With GGA-PBEsol, we obtain for He(i)⁰ in Pd-Ag compound Pd7Ag (Fm-3m, cubic) (32-atom cell, Pd-rich) an energy of formation of 3.75 eV.
Calculations on the (101) facet of Ca-Pd-Ag compound Ca5PdAg4 (P4/mmm, tetragonal) (3.5 Å film) with HISS yield a theoretical band-gap energy of 0.00 eV.
Calculations on Au(Pt) in Pt-Ni compound Pt2Ni3 (R-3m, rhombohedral) (7.14% Au) with GGA-PBEsol yield a density of states N(E) averaged over approximately E_F ± 0.4 eV of 1.441 states/eV per atom, a spin polarization ratio near the Fermi energy of -56.72 %, a total spin moment per cell of 18.11 μ_B and a largest single-site spin moment (m_max) of 0.778 μ_B.
With rev-vdW-DF2, we obtain for the (100) surface of Au2GeSb (Pmmn) (12.5 Å film) a WF of 4.68 eV.
With GAM, we obtain for Hf(Sc) (site 1 of 2) in magnesium scandium tin nitride (MgSc2SnN4) (Pmm2, orthorhombic) (1 in 8) a theoretical largest gap near E_F of 0.684 eV and a theoretical energy gap between occupied and unoccupied states of 0.000 eV.
Calculations on V(Hf)⁰ in hafnium chromium aluminum carbide (HfCrAlC) (P-6m2, hexagonal) (32-atom cell) with PBEsol+DMFT yield a largest screened d-shell local moment in the paramagnetic phase of 1.759 μ_B and a maximum equal-time d-shell moment of 2.488 μ_B.
Calculations on the Ta-Nb-V compound Ta4Nb3V (P4/mmm, tetragonal) with r²SCAN yield a density of states N(E) averaged over approximately E_F ± 0.4 eV of 1.376 states/eV per atom.
Calculations on Ba2SrZr2PbO9 (P-3m1) with SCAN (remark: doubtful: the cell and its end members may not have kept one structure) yield a mixing enthalpy with respect to P-3m1 Ba3Zr2PbO9 and P-3m1 Sr3Zr2PbO9 of -0.224 meV atom⁻¹.
Calculations on the La-Cu-Zn compound La5Cu4Zn (P4/mmm, tetragonal) with r²SCAN yield a density of states N(E) averaged over approximately E_F ± 0.2 eV of 0.857 states/eV per atom.
Calculations on Cu substituting for Co in Co2NiAl5 (R-3m) (25% Cu) with vdW-DF-cx yield a density of states N(E) averaged over approximately E_F ± 0.4 eV of 0.775 states/eV per atom, a spin polarization ratio near the Fermi energy of -43.46 %, a total spin moment per cell of 4.848 μ_B and a largest single-site spin moment (m_max) of 1.295 μ_B.
With r2SCAN+SOC, we obtain for V(Nb)⁰ (6-fold site) in Nb-Co compound NbCo (P6_3/mmc, hexagonal) (36-atom cell) a density of states N(E) averaged over approximately E_F ± 0.4 eV of 1.105 states/eV per atom.
Calculations on the Zn-In-Ga compound Zn6InGa8 (R-3, rhombohedral) with r²SCAN (remark: doubtful) yield a density of states N(E) averaged over approximately E_F ± 0.4 eV of 0.339 states/eV per atom.
With HSE, we obtain for the (11-20) facet of TaMoSi2C4 (P3m1, trigonal) (7.8 Å film) a theoretical band-gap energy of 0.00 eV.
Calculations on the (100) facet of H2V2O5 (C2/m, monoclinic) (11.9 Å film) with GAM (remark: doubtful: it includes the strain energy of another functional's geometry) yield a γ_surf of 0.12 J/m^2.
Calculations on Hf(Rh) in Rh-Pd compound RhPd2 (I4/mmm, tetragonal) (1 in 9) with r²SCAN yield a unit-cell edge length a of 2.751 Å, a length of lattice vector c of 11.78 Å, an average bond length at the dopant site (12 nearest neighbors) of 2.747 Å and a volume change per atom of 1.038 %.
With optB88-vdW, we obtain for Ti3Cr5 (Im-3m) (remark: doubtful) a theoretical band-gap energy of 0.00 eV.
With MACE-MPA-0+D3(BJ) (machine-learned potential), we obtain for ordered Mg0.4Zn0.6S0.8Se0.2 (Imm2, orthorhombic) a Hill shear modulus of 22.73 GPa, a Young's modulus (Voigt–Reuss–Hill average) of 61.29 GPa, a ν_VRH of 0.348, a longitudinal sound velocity v_l (polycrystalline) of 5.262 km/s, a polycrystalline transverse sound velocity of 2.540 km/s and a θ_D from elastic constants of 306.6 K.
In the lab, Li3SbO4 (P2/c) shows a volume of 9.49 Å³/atom (293 K, diffraction). Calculations on Li3SbO4 (lithium orthoantimonate) (P2/c, monoclinic) with HSE yield an average volume per atom of 9.4 Å³ per atom.
With PET-MAD-S 1.6 (machine-learned potential), we obtain for Li3Lu3SeS5 (Cm) a polycrystalline transverse sound velocity of 2.513 km/s and a θ_D from elastic constants of 306.5 K.
Calculations on W(V) in mcbirneyite (copper(II) orthovanadate) (1 in 4) with EV93 (remark: doubtful: the moment doesn't fit the electron count, so bands are partly filled on this k-mesh) yield a total spin moment per cell of 3.567 μ_B and a largest single-site spin moment (m_max) of 0.580 μ_B.
With GAM, we obtain for the (100) surface of WRh8 (I4/mmm) (8.1 Å film) a density of states N(E) averaged over approximately E_F ± 0.2 eV of 1.290 states/eV per atom.
Calculations on the (110) facet of W-Rh-Pt compound WRhPt (Imm2, orthorhombic) (8.9 Å film) with HSE12s yield a theoretical band-gap energy of 0.00 eV.
With r²SCAN, we obtain for the (11-20) facet of scandium indium sulfide (ScInS2) (P6_3/mmc, hexagonal) (3.7 Å film) an EA of 3.36 eV.
Calculations on the (100) surface of TaNb2C3 (P4/nmm) (9.4 Å film) with HISS+SOC yield a WF of 3.89 eV.